DFT results

MACE-MPA-0 (machine-learned potential) predicts that wurtzite AlSb (P6$_3$mc) (biaxial ε$_∥$ = +2.4%, (11$\bar{2}$0) plane) has an energy difference ΔE with respect to the unstrained lattice of 9.555 meV atom⁻¹ and an avg. in-plane stress (+ = tension) of 2.091 GPa.
GGA-PBE predicts that tetragonal Li$_2$PbNAs (P4/mmm) (biaxial ε$_∥$ = -0.5%, (001) plane) has a lowest ω$_{opt}$(Γ) (< 0 if imaginary) of -34.53 cm⁻¹.
r²SCAN gives cubic BaF2 (Fm-3m) a ΔE$_f$ of -4.15 eV per atom. In experiments on BaF2 (Fm-3m), the formation enthalpy is -1215 kJ/mol (single crystal, 298 K).
GGA-PBE predicts that rhombohedral ordered PbS$_{0.5}$Se$_{0.5}$ (R$\bar{3}$m) has a calculated smallest direct gap of 0.461 eV. In the lab, PbS0.5Se0.5 (alloy, Fm-3m) shows a band gap of 0.33 eV (300 K).
GGA-PBEsol gives GeSi3 (R3m) a ΔE$_f$ of 0.01 eV per atom.
SCAN predicts that tetragonal SnCdO$_2$ (P4mm) (fixed SnZnO$_2$ cell) has a calculated smallest direct gap of 1.196 eV.
r²SCAN predicts that orthorhombic CuCrTiS$_4$ (Imma) (biaxial ε$_∥$ = -0.5%, (100) plane) has a volume per atom of 17.4 Å3/atom.
GFN1-xTB (tight binding) gives orthorhombic ordered AlP$_{0.75}$As$_{0.25}$ (Pmm2) a lowest ω$_{opt}$(Γ) (< 0 if imaginary) of 80.24 cm⁻¹.
PBE+D3(BJ) gives GaNbO4 (P2/m) an average distance from the O site to its 3 nearest neighbors of 2.025 Å.
GGA-PBE predicts that cubic Li$_3$Ag (Fm$\bar{3}$m) has a single-crystal elastic constant C44 of 20.20 GPa and a Poisson's ratio (Voigt–Reuss–Hill average) of 0.363.
r²SCAN gives orthorhombic ordered Na$_{0.25}$Cs$_{0.75}$H (Pmmm) a volume per atom of 28.1 Å3/atom.
PET-MAD-S 1.6 (machine-learned potential) predicts that SnSiO4 (Cmmm) (remark: without LO-TO splitting) has a highest phonon wavenumber at q = 0 (without LO–TO splitting) of 851 cm⁻¹.
GGA-PBEsol predicts that orthorhombic TiMo$_2$Co$_2$Si$_3$ (Cmcm) (at a pressure of 2 GPa) has a volume per atom of 12.8 Å3/atom.
SevenNet-0 (machine-learned potential) predicts that InAgHf2O6 (I-42m) has a ΔE$_f$ of -2.38 eV per atom.
PW91 predicts that hexagonal Sc$_2$AlP$_3$ (P$\bar{6}$m2) has a DOS near E$_F$ (about ±0.2 eV) of 0.183 states/eV per atom.
SevenNet-0 (machine-learned potential) predicts that monoclinic ordered Sc$_{0.375}$Al$_{0.625}$N (Pm) has a ΔE$_f$ of -1.47 eV per atom.
PBE+D3(BJ) gives trigonal ordered MoSe$_{1.5}$Te$_{0.5}$ (P3m1) a volume per atom of 20.8 Å3/atom.
LDA predicts that monoclinic Hf$_3$ZrS$_6$Se$_2$ (Pm) has a ΔE$_f$ of -1.76 eV per atom.
GGA-PBE predicts that TiMoRhCo (Pmmm) (at 7.5 GPa) has a volume per atom of 13.5 Å3/atom.
optB88-vdW predicts that brownmillerite Ba$_2$In$_2$O$_5$ (remark: doubtful: it includes the strain energy of another functional's geometry) has a ΔE$_f$ of -2.37 eV per atom.
SevenNet-0 (machine-learned potential) predicts that Ga2O3 (R3m) has a lowest ω$_{opt}$(Γ) (< 0 if imaginary) of 116.3 cm⁻¹.
LDA gives tetragonal YSc$_2$InN$_4$ (I4/mmm) (-2.4% [110] uniaxial strain) an effective mass of electrons of 0.27 m_e.
MACE-MPA-0 (machine-learned potential) gives orthorhombic Fe$_7$Co (Cmmm) a ΔE$_f$ of -0.01 eV per atom.
optB88-vdW gives tetragonal AlNbO$_4$ (P$\bar{4}$m2) (at a pressure of 8 GPa) (remark: doubtful) an effective mass of electrons of 0.74 m_e.
GGA-PBEsol predicts that tetragonal AlCo$_6$InN$_2$ (P4/mmm) has a net magnetic moment μ of 0.43 μB per atom.
LDA predicts that trigonal SrCaSb$_4$O$_{12}$ (P$\bar{3}$1m) has a calculated band gap of 2.81 eV.
GGA-PBEsol gives trigonal ordered In$_{0.5}$Al$_{0.5}$N (P3m1) (remark: doubtful: it includes the strain energy of another functional's geometry) an E − E(P$\bar{6}$m2) of -247.8 meV atom⁻¹.
PBE0@PBE gives a nanosheet of BiSbTe$_3$ (in-plane ε$_{xx}$ = ε$_{yy}$ = +2.4%) a calculated band gap of 1.53 eV.
LDA gives thortveitite (Sc$_2$Si$_2$O$_7$) (biaxial ε$_∥$ = +2%, (001) plane) a hole conductivity effective mass (directional harmonic mean) of 1.978 m_e.
r²SCAN predicts that EuGeN2 (P3m1) (+2.4% uniaxial strain along [1-100]) has a calculated band gap of 0.00 eV.
LDA gives hexagonal WS$_3$ (P6/mmm) a volume per atom of 26.8 Å3/atom.
GGA-PBE predicts that orthorhombic ordered Mg$_{0.75}$Zn$_{0.25}$O (Cmmm) (-0.8% [010] uniaxial strain) has a lattice parameter a of 6.051 Å, a b-axis length of 8.470 Å, a c-axis lattice parameter of 3.030 Å, a density of 4.326 g cm⁻³, a mean nearest-neighbour distance of 2.111 Å and a distance from zinc to the closest atom in its first coordination shell of 2.140 Å.